Simulation summary

CuAl3P2S2 (P-4m2, no. 115) by PBEsol → min. optical phonon freq. at Γ (imag. as negative) 71.81 cm^-1
Mg2AgO6Br (R3, no. 146), at the lattice parameters of Mg2AgO6I by PBEsol → DOS within ~0.2 eV of EF 0.873 states/eV per atom
intermetallic Ni5Ag3 (Fmmm, no. 69), -3.6% strain applied along the [100] axis by EAM (force field) → cell volume per atom 14 A^3/atom
Mg2CaBN3 (P63/mmc, no. 194) by PET-OMAD-S (machine-learned potential) → VRH shear modulus G 22.54 GPa, aggregate Young's modulus Y (VRH) 62.19 GPa, C11 116.7 GPa, C12 85.47 GPa, C13 35.01 GPa, C33 241.7 GPa
Si2HCl5 (P21/c, no. 14), under 0.5 GPa by rVV10 → hole eff. mass (directional harmonic avg.) 2.459 m₀
Ag2CO3 (P21/m, no. 11), +0.75% strain applied along the [100] axis by PET-MAD-S 1.6 (machine-learned potential) → cell volume per atom 13 A^3/atom [expt.: unstrained Ag2CO3 (P21/m): volume 12.57 Å³/atom (diffraction)]
intermetallic Pd8Al (C2/m, no. 12), at the lattice parameters of Au8Al by PBEsol+DMFT → maximum long-time d-shell magnetic moment in the paramagnetic phase 0.090 μB, largest instantaneous d-electron local moment 0.697 μB, quasi-particle mass in units of the bare band mass 1.186
Ba4AsTe2I (I4/mmm), on the lattice of Ba4SbTe2I by HSE06 → calculated direct band gap 1.558 eV, hole eff. mass (directional harmonic avg.) 0.574 m₀
Al4NP2As (Pm, no. 6), at the lattice parameters of Ga4NP2As by LDA → calculated E_gap 0.0 eV
NbO (niobium oxide) (P-6m2, no. 187) by optB86b-vdW (remark: doubtful: it includes the strain energy of another functional's geometry) → ΔHf -1.7 eV/atom [expt.: NbO (Pm-3m): formation enthalpy -406.95 kJ/mol, or -2.1089 eV/atom]
Ag3Cu2NiSn2 (R3m), at 4 GPa by r²SCAN → cell volume per atom 16 A^3/atom
CoNi5 (C2/m), +1% biaxial strain in the (001) plane by MEAM (force field) → cell volume per atom 11 A^3/atom
FeO (iron oxide) (P63/mmc, no. 194), all spins aligned parallel by PBEsol → cell volume per atom 11 A^3/atom [expt.: FeO (R-3m): volume 10.05 Å³/atom (10 K, diffraction)]
Hf2V2SiGe (Cmcm, no. 63) by PBEsol → DOS within ~0.4 eV of EF 0.577 states/eV per atom
intermetallic V4GaPb (P4/mmm, no. 123) by MS0 → optical reflectivity at a wavelength of 589 nm 51.54 %, n at 589 nm 3.879, imaginary refractive index (589 nm) 2.866, n at 193 nm 1.484, imaginary refractive index (193 nm) 2.545
CrPTe3 (C2/m, no. 12), +2% equibiaxial strain in (001) by LDA → DOS within ~0.2 eV of EF 0.367 states/eV per atom, spin polarization around the Fermi energy -2.87 %, maximum local spin moment 3.288 μB